Computed values

When an atomically thin sheet of Hf4Se3STe4 is calculated with DFT-HSE06 (remark: doubtful: the step to a band edge, which was taken from another method's bands, may not hold here), the VBM depth below vacuum is 4.93 eV.
We ran DFT-r2SCAN on Na2LiN3O6 in Imm2 (remark: doubtful) and found that its direction-averaged hole mass m_h (harmonic mean) is 4.363 m₀.
When the (001) surface of Li4NH in I41/a (4.9 Å film) is calculated with SevenNet-0 (machine-learned potential), the surface formation energy is 0.64 J m-2.
When a (010)-oriented SrZn2Si2 surface in Imm2, no. 44 (4.4 Å thick film) is calculated with DFT-PBE, the surface formation energy is 0.69 J m-2.
When TaTiZnSi in Fmmm is calculated with DFT-PBEsol, the heat of formation is -0.32 eV atom⁻¹.
We ran DFT-PBE on the (11-20) surface of In2PSb in P3m1 (4.4 Å film) and found that its VBM depth below vacuum is 5.21 eV.
When Cu4SnN4 in P-43m, no. 215 is calculated with DFT (LDA), the density of states within about 0.4 eV of the Fermi energy is 0.700 states/eV per atom.
When YTiGe in P4/nmm, no. 129 is calculated with PET-OMat-S (machine-learned potential), the V/N is 21.1 Å3/atom. When it is measured, the volume is 20.85 Å³/atom (diffraction).
We ran DFT-PBEsol on a (010)-oriented Ti2HfCN2 surface in Imm2, no. 44 (6.5 Å thick film) and found that its avg. NN distance r_NN is 2.099 Å, its slab thickness d between the centres of the outermost atoms is 4.425 Å and its separation of the closest pair of atoms is 2.031 Å.
When CsCl-type NiMn is calculated with WC, the density of states within about 0.4 eV of the Fermi energy is 0.750 states/eV per atom, the spin polarization around the Fermi energy is -42.12 % and the largest local magnetic moment (spin contribution) is 3.356 μ_B.
We ran r2SCAN+rVV10 on N substituting for O (3-fold site) in MnSO4 in Cmcm (12.5% N) and found that its total magnetic moment per cell is 9 μ_B and its largest local magnetic moment (spin contribution) is 4.213 μ_B.
When ordered Si0.25Ge0.75 in P-4m2, no. 115 is calculated with DFT-PBEsol, the max. Γ phonon freq. (computed cell) is 392.9 cm-1.
We ran PBEsol+D3(BJ) on a (11-20)-oriented Ga2AlSb3 surface in P3m1, no. 156 (6.5 Å thick film) and found that its computed E_gap is 0.00 eV.
When TiSnSe4 in Imma, no. 74 is calculated with MACE-MPA-0 (machine-learned potential), the VRH shear modulus G is 14.08 GPa, the isotropic Young's modulus in the Voigt–Reuss–Hill (VRH) scheme is 35.93 GPa, the Poisson's ratio (Voigt–Reuss–Hill average) is 0.276, the v_L (polycrystal) is 2.978 km/s, the S-wave velocity of the polycrystalline material is 1.657 km/s and the elastic Debye temperature θ_D is 185.4 K.
When a neutral vacancy on the Sc sublattice (site 1 of 2) in ordered Sc0.75In0.25N in Cmmm, no. 65 (32-atom simulation cell, with respect to the elemental phases) is calculated with DFT-r2SCAN (remark: doubtful: it includes the strain energy of another functional's geometry), the ΔE_f is 9.91 eV.
We ran PBEsol0 on a neutral vacancy on the Cl sublattice in vacancy-ordered double perovskite rubidium hexachlorotellurate (supercell size: 36 atoms) and found that its computed HOMO-LUMO energy gap ΔE_HL is 2.396 eV, its total magnetic moment per cell is 1 μ_B and its largest local magnetic moment (spin contribution) is 0.395 μ_B.